Comparing methods with experiment: melting point

breithauptite (NiSb) (P63/mmc): calculated: GGA-PBEsol 1329 K | measured: 1158 °C, or 1431 K; 1153 °C, or 1426 K; 1147 °C, or 1420 K (hexagonal)
zinc-blende HgTe: calculated: r²SCAN 805.5 K | measured: 670 °C, or 943 K (coloradoite); 686 °C, or 959 K; 673 °C, or 946 K
PtIn2 (Fm-3m): calculated: PET-MAD corrected by r²SCAN, by thermodynamic integration 1343 K | measured: 1039 °C, or 1312 K (CaF2 type (C1), incongruent, peritectic)
B1 KCl: calculated: r²SCAN 956 K | measured: 776 °C, or 1049 K (sylvite); 1050 K; 771 °C, or 1044 K (sylvite); 773 °C, or 1046 K (face-centered cubic, alternative reported value)
Mg2Ga (P-62c): calculated: PET-MAD corrected by r²SCAN, by thermodynamic integration 786 K | measured: 441 °C, or 714 K
MgO (Fm-3m): calculated: r²SCAN 3125 K | measured: 2852 °C, or 3125 K (in CO and N2)
AlSb (F-43m): calculated: r²SCAN 1394 K | measured: 1330 K (sphalerite); 1080 °C, or 1353 K (zincblende); 1050 °C, or 1323 K (zinc blende)
B1 YSe: calculated: r²SCAN 2161 K; GGA-PBEsol 2285 K | measured: 2380 K (polycrystal, visual polythermal analysis); 2390 K (polycrystal, visual polythermal analysis)
delta-Ni2Al3: calculated: r²SCAN 1728 K | measured: 1133 °C, or 1406 K; 1405 K
sudburyite (PdSb): calculated: GGA-PBEsol 1018 K | measured: 800 °C, or 1073 K (thermal analysis); 805 °C, or 1078 K (thermal analysis)
hcp Tc (P63/mmc): calculated: GGA-PBEsol 2488 K | measured: 2200 °C, or 2473 K
chalcopyrite CuGaS2: calculated: GGA-PBEsol 1324 K | measured: 1280 °C, or 1553 K